Simulation summary

B2 PdIn was studied in MACE-MPA-0 (machine-learned potential), where its energy of formation equals -0.51 eV/atom. In the lab, PdIn (Pm-3m) shows a formation enthalpy of -122.8 kJ/mol (powder, 320 K, liquid-tin solution calorimetry).

wurtzite zinc telluride was studied in PBEsol+D3, where its volume equals 28.1 Å³/atom. Experimentally, it has a volume of 27.59 Å³/atom (diffraction).

orthorhombic ScInAl<sub>2</sub>N<sub>4</sub> in Cmmm (at p = 1.5 GPa) was studied in DD-r²SCANH, where its computed band gap equals 3.62 eV.

Within r2SCAN, tetragonal CdPb<sub>4</sub>S<sub>5</sub> in I4/mmm (uniaxial strain ε = -1% along [100]) is found to have a mean electron mass of 0.26 m_e.